Simulation summary

hybrid DFT (HSE06) predicts that MgSbF₅ (space group Pnma, No. 62) has a computed energy gap of 6.0 eV.
hybrid DFT (HSE06) predicts that the lanthanum zirconium oxide La₂ZrO₅ (space group C2/c, No. 15) has a computed energy gap of 4.8 eV.
HSE06+D3 predicts that chalcopyrite zinc silicon arsenide (space group I4̄2d, No. 122) has a computed energy gap of 1.7 eV. As measured, it has a band gap of 1.74 eV (experimental pseudodirect gap quoted from Landolt-Börnstein).
DD-r²SCANH with spin-orbit coupling predicts that BiAsO₄ (bismuth(III) arsenate) (space group P2₁/c, No. 14) has a computed energy gap of 5.1 eV.
hybrid DFT (HSE06) gives YAlSe3 (space group P21/c) a computed energy gap of 2.7 eV.
r²SCANh predicts that Cu₂GeTeS₂ (space group Cc, No. 9) has a computed energy gap of 0.5 eV.
r²SCANh gives the tantalum ruthenium antimonide TaRuSb (space group F4̄3m, No. 216) a computed energy gap of 1.4 eV.
hybrid DFT (HSE06) gives rock-salt lead(II) telluride a computed energy gap of 1.1 eV. Experiment gives it a band gap of 0.3 eV (rock-salt).